Calculated properties

PBE predicts that wurtzite CuI (P63mc) (-0.8% uniaxial strain along [0001]) has an energy relative to the unstrained structure of 0.368 meV atom⁻¹ and a uniaxial normal stress (compression negative) of -0.478 GPa.
HSE06@PBE gives ordered LiTa$_{0.5}$Nb$_{0.5}$O$_{3}$ (R$\bar{3}$) (+1.6% isotropic strain within the (0001) plane) a theoretical E$_{g}$ of 4.77 eV.
SevenNet-0 (machine-learned potential) predicts that the Cd-Zn compound CdZn$_{11}$ (Pmm2) has a Voigt–Reuss–Hill shear modulus of 5.84 GPa and a Young's modulus (Voigt–Reuss–Hill average) of 17.02 GPa.
PBEsol predicts that ordered Ba$_{0.5}$Sr$_{0.5}$ZrO$_{3}$ (P4/mmm) (-1% isotropic strain within the (001) plane) has an average volume per atom of 14.2 Å³ per atom.
PBE+D3(BJ) predicts that the bismuth lanthanum oxide BiLaO$_{3}$ (Pmm2) (remark: without LO-TO splitting) has a highest-frequency Γ mode without LO–TO splitting of 498 cm^-1.
PBEsol predicts that α-gallium oxide (at 3 gigapascals) has a change in cell volume of -1.312 %.
PBE gives a sheet of SnHgTeSe (+0.75% uniaxial strain in its plane, at right angles to a shortest lattice vector) an a of 5.894 Å, a lattice parameter b of 6.034 Å, an avg. NN distance r$_{NN}$ of 2.898 Å, an out-of-plane distance between the outermost atoms of 3.714 Å, a minimum first-shell distance around Se of 2.705 Å and a longest Se bond length in the first coordination shell of 3.033 Å.
GFN1-xTB (tight binding) predicts that C (R-3m) (-0.5% uniaxial strain along [11-20]) has an energy relative to the unstrained structure of 0.718 meV atom⁻¹ and a uniaxial normal stress (compression negative) of -5.388 GPa.
r2SCAN predicts that ellisite (Tl$_{3}$AsS$_{3}$) (R3m) (at 2 gigapascals) has an a of 9.466 Å, a unit-cell edge length c of 6.925 Å, a ρ$_{calc}$ of 7.270 g cm⁻³, an avg. NN distance r$_{NN}$ of 2.582 Å, a minimum first-shell distance around S of 2.250 Å and a longest S bond length in the first coordination shell of 2.250 Å. Experimentally, Tl3AsS3 (ellisite, R3m) at ambient pressure has a = 9.57, c = 6.99 Å (synthetic) and a density of 7.1 g/cm³ (synthetic).
PET-MAD-S 1.6+D3(BJ) (machine-learned potential) gives In2AlP2Sb (Imm2) (+1% uniaxial strain along [001]) an energy relative to the unstrained structure of 0.387 meV atom⁻¹ and a uniaxial normal stress (compression negative) of 0.496 GPa.
TPSS predicts that ordered YTa$_{0.5}$Nb$_{0.5}$O$_{4}$ (P2) has a theoretical E$_{g}$ of 3.65 eV.
r2SCAN gives Sn4SSeTe2 (Pm) an average electron effective mass of 0.21 mₑ.
PBEsol gives an isolated sheet of indium monosulfide (+3% uniaxial strain along the shortest lattice vector) a lowest optical phonon frequency at Γ (imaginary shown as negative) of 42.47 cm^-1.
PBE predicts that Bi (Fm-3m) (remark: doubtful: it includes the strain energy of another functional's geometry) has an energy difference ΔE with respect to the C2/m phase of 131.9 meV atom⁻¹.
PBE0@PBE predicts that Zn$_{5}$HgSTe$_{5}$ (Cm) (in the unit cell of Cd$_{5}$HgSTe$_{5}$) has a theoretical E$_{g}$ of 1.52 eV.
r2SCAN gives the hafnium titanium niobium nitride HfTi$_{2}$NbN$_{4}$ (P2/m) an electronic density of states near the Fermi level (within about 0.2 eV) of 0.415 states/eV per atom.
SevenNet-l3i5 (machine-learned potential) gives Sc$_{2}$BN$_{3}$ (P$\bar{3}$m1) (remark: without LO-TO splitting) a highest-frequency Γ mode without LO–TO splitting of 708 cm^-1.
PW91 gives rock salt lanthanum monosulfide an average volume per atom of 25.4 Å³ per atom. When it is measured, the volume is 25.08 Å³/atom (diffraction).
r2SCAN gives the Ru-Rh-Al compound RuRhAl$_{2}$ (P2/m) an enthalpy of formation of -1.00 eV/atom.
PET-OMAD-S (machine-learned potential) gives Pb3SiS8 (R-3m) an enthalpy of formation of -0.15 eV/atom.
optB88-vdW gives RuO2 (P42/mnm) (+0.5% uniaxial strain along [001]) (remark: without LO-TO splitting) a highest-frequency Γ mode without LO–TO splitting of 698 cm^-1. Measurements on unstrained RuO2 (rutile, P42/mnm) find a highest zone-centre phonon of 716 cm⁻¹ (single crystal, B2g, highest of Raman-active modes only, Raman scattering).
SCAN predicts that the zinc tungsten oxide Zn$_{4}$WO$_{7}$ (F$\bar{4}$3m) (+2% isotropic strain within the (111) plane) (remark: doubtful: it includes the strain energy of another functional's geometry) has an energy relative to the unstrained structure of -4.887 meV atom⁻¹.
PBE predicts that B2 CoGa (Pm$\bar{3}$m) (uniaxially strained by -1.2% along [110]) has an electronic density of states near the Fermi level (within about 0.2 eV) of 0.615 states/eV per atom, an avg. Fermi velocity v$_{F}$ of 2.731 10⁵ m/s, an energy relative to the unstrained structure of 0.685 meV atom⁻¹ and a uniaxial normal stress (compression negative) of -1.451 GPa.
PBEsol predicts that ordered Sn$_{0.5}$Si$_{0.25}$Ge$_{0.25}$O$_{2}$ (Pmmm) (uniaxially strained by +1% along [100]) has a harmonic average of the effective mass of holes over crystal directions of 1.653 mₑ, an energy relative to the unstrained structure of 1.039 meV atom⁻¹ and a uniaxial normal stress (compression negative) of 3.288 GPa.